- H3PO4 (space group Cm): rev-vdW-DF2 volume 9.2 Å³/atom; vs expt.: H3PO4 (P212121): volume = 9.02 Å³/atom (295 K, diffraction)
- CaAg2GeS4 (space group I-42m), ε_[001] = -0.5%, uniaxial: GGA-PBEsol density of states within about 0.2 eV of the Fermi level 0.015 states/eV per atom, energy relative to the unstrained cell 0.100 meV/atom, uniaxial stress, positive in tension -0.244 GPa
- NaRhS2 (space group P-3m1): DFT-LDA hole mass (harmonic mean over directions) 1.261 m_e, shear modulus (Hill average) 39.37 GPa, Young's modulus (Hill average) 101.1 GPa, elastic constant C11 160.7 GPa, elastic constant C12 61.68 GPa
- Li3NbO8 (space group I-42m): GGA-PBEsol lowest optical phonon at the zone centre (negative if imaginary) -52.92 cm⁻¹, mean electronic relative permittivity 3.188, long-wavelength refractive index (mean over directions) 1.786, birefringence (extraordinary less ordinary index) 0.013
- BaSc2Te4O12 (space group P-1): LAK volume 17.4 Å³/atom
- In3AlP4 (space group R-3m), -1.5% uniaxial strain along [0001]: OFR2 density of states within about 0.2 eV of the Fermi level 0.474 states/eV per atom
- ZrTiSe2H2Br2 (space group R3m), biaxially strained by -2.25% in the (0001) plane, cell otherwise fixed: PET-OMat-S+D3(BJ) (machine-learned potential) energy relative to the unstrained cell 11.87 meV/atom, mean in-plane stress, positive in tension -5.142 GPa
- SnPb12Si (space group R3m): PET-OMat-S (machine-learned potential) formation energy 0.32 eV/atom
- HfRh (space group P4/mmm), at the lattice parameters of TaRh: r²SCAN bulk modulus 262 GPa
- LuInH4F2 (space group I4/mmm): SevenNet-l3i5 (machine-learned potential) formation energy -1.12 eV/atom
- GeSb4Se7 (space group P-3m1), at 4 GPa: r2SCAN+rVV10 change in volume -7.578 %
- Cu3Te6BrCl2 (space group P1): HSE calculated band gap 0.00 eV